{"compound": "orthorhombic AlGaMg(1 1 2) surface", "space_group": "No. 62", "method": "DFT-r2SCAN", "surface energy [J/m²]": 0.78}
{"compound": "cubic Pd3Se4(3 1 1) surface", "space_group": "No. 227", "method": "DFT-r2SCAN", "work function [eV]": 5.44}
{"compound": "orthorhombic Cs2SeS", "space_group": "No. 44", "method": "r2SCAN+rVV10", "magnetic moment [μB per atom]": 0.00}
{"compound": "rhombohedral Ga2Zn3Se6(11-20) surface", "space_group": "No. 146", "method": "DFT-r2SCAN", "surface energy [J/m²]": 0.45}
{"compound": "hexagonal TiSrO3", "space_group": "No. 194", "method": "DFT-r2SCAN", "magnetic moment [μB per atom]": 0.00}
{"compound": "NbTeSe", "space_group": "P21/m", "method": "r2SCAN+rVV10", "mean surface energy of the equilibrium shape [J/m²]": 0.439, "share of the equilibrium shape on its main form of face [%]": 35, "flatness of the equilibrium shape": 1.99, "elongation of the equilibrium shape": 1.1, "sphericity of the equilibrium shape": 0.86, "formation energy of a 5 nm particle [eV per atom]": -0.649}
{"compound": "YCoNi", "space_group": "Imma", "system": "(031) surface", "method": "DFT-r2SCAN", "surface energy [J/m²]": 1.60}
{"compound": "monoclinic WHf15O32", "space_group": "No. 8", "method": "DFT-HSE06", "theoretical band gap [eV]": 2.33}
{"compound": "eulytite (Bi4Si3O12)", "method": "r2SCAN+rVV10", "electrons' distance to the next band at their edge [eV]": 0.03, "holes' least distance to the next band, among the states near their edge [eV]": 0.00, "hole mass in the lightest direction [mₑ]": 1.80, "hole mass in the heaviest direction [mₑ]": 1.80, "distance from the holes' edge to the other spin's [eV]": 0.00, "holes' distance to the next band at their edge [eV]": 0.00}
{"compound": "monoclinic ZnCd5O6", "space_group": "No. 12", "system": "neutral Cd vacancy (V(Cd)), μ_Cd at the Cd-rich limit", "method": "DFT-r2SCAN", "formation energy [eV]": 4.01}
{"compound": "tetragonal BiPd9Ti2(0 0 1) surface", "space_group": "No. 123", "method": "RPA, on RPBE's structures", "adsorption energy of H in the RPA [eV]": -0.50}
{"compound": "triclinic Mo7OsSe16", "space_group": "No. 1", "method": "r2SCAN+rVV10", "density [g/cm³]": 7.10, "energy above competing phases [meV/atom]": 70, "cohesive energy [eV/atom]": 4.54}
{"compound": "hexagonal V3N2", "space_group": "No. 194", "method": "DFT-r2SCAN", "remark": "the magnetic order is undecided", "magnetic moment [μB per atom]": 0.00}
{"compound": "orthorhombic Al5Sb3Te3", "space_group": "No. 25", "method": "DFT-HSE06", "theoretical band gap [eV]": 1.48}
{"compound": "AgCu3Al4Te8", "space_group": "P1", "method": "r2SCAN+rVV10", "volume [Å³ per atom]": 27.8}
{"compound": "ScNb4C4", "space_group": "I4/m", "system": "(110) surface", "method": "DFT-r2SCAN", "surface energy [J/m²]": 2.36}
{"compound": "delafossite RhCuO2", "method": "r2SCAN+U", "magnetic moment [μB per atom]": 0.00}
{"compound": "Sc2Ir5AlB2", "space_group": "P4/mbm", "system": "(101) surface", "method": "DFT-r2SCAN", "surface energy [J/m²]": 2.69}
{"compound": "O3-VNaO2", "method": "DFT-r2SCAN", "formation energy [eV per atom]": -2.40}
{"compound": "K2HgTe2", "space_group": "Ibam", "method": "r2SCAN+rVV10", "formation energy [eV per atom]": -0.88}
{"compound": "ZnTeO4", "space_group": "P2/c", "method": "r2SCANh", "theoretical least direct gap [eV]": 2.94, "theoretical band gap with spin-orbit coupling [eV]": 2.58, "density [g/cm³]": 6.44, "energy above competing phases [meV/atom]": -18}
{"compound": "monoclinic In2Te2Se", "space_group": "No. 9", "system": "neutral Se vacancy (V(Se)), μ_Se at the Se-rich limit", "method": "r2SCAN+rVV10", "formation energy [eV]": 1.41}
{"compound": "orthorhombic AgSc4S2", "space_group": "No. 63", "method": "DFT-r2SCAN", "bulk modulus [GPa]": 90}
{"compound": "CaY7Cr8Te8O48", "space_group": "P-1", "method": "r2SCAN+U", "remark": "the magnetic order is undecided", "magnetic moment [μB per atom]": 0.15}
{"compound": "hexagonal Ta5N6", "space_group": "No. 193", "method": "DFT-r2SCAN", "formation energy [eV per atom]": -1.11}
{"compound": "monoclinic Au2HgGeSe3S", "space_group": "No. 8", "method": "HSE06+D3", "theoretical least direct gap [eV]": 0.96, "theoretical band gap with spin-orbit coupling [eV]": 0.87, "density [g/cm³]": 8.20, "energy above competing phases [meV/atom]": 109}
{"compound": "CaNiSi2O6", "space_group": "C2/c", "method": "r2SCAN+U+rVV10", "magnetic moment [μB per atom]": 0.00}
{"compound": "wurtzite-derived MgGeN2", "method": "DFT-PBEsol", "formation energy [eV per atom]": -0.67}
{"compound": "4H-GaSe", "observed": "GaSe (P63mc): band gap 2.3 eV (film, 3 layers, 77 K, scanning tunnelling spectroscopy)", "method": "DFT-HSE06", "theoretical least direct gap [eV]": 1.86, "theoretical band gap with spin-orbit coupling [eV]": 1.84}
{"compound": "triclinic SnKO2", "space_group": "No. 2", "method": "a fit to the RPA's screening (on r2SCAN's bands)", "inverse range of the screening [Å⁻¹]": 1.30}
{"compound": "rhombohedral NdRbSe2", "space_group": "No. 166", "observed": "volume 31.93 Å³/atom (153 K, diffraction)", "method": "r2SCAN+rVV10", "volume [Å³ per atom]": 32.2}
{"compound": "tetragonal Zr2BiO2", "space_group": "No. 139", "method": "DFT-r2SCAN", "density [g/cm³]": 8.63, "energy above competing phases [meV/atom]": 67, "cohesive energy [eV/atom]": 6.24, "states at Fermi level [per eV per atom]": 0.30}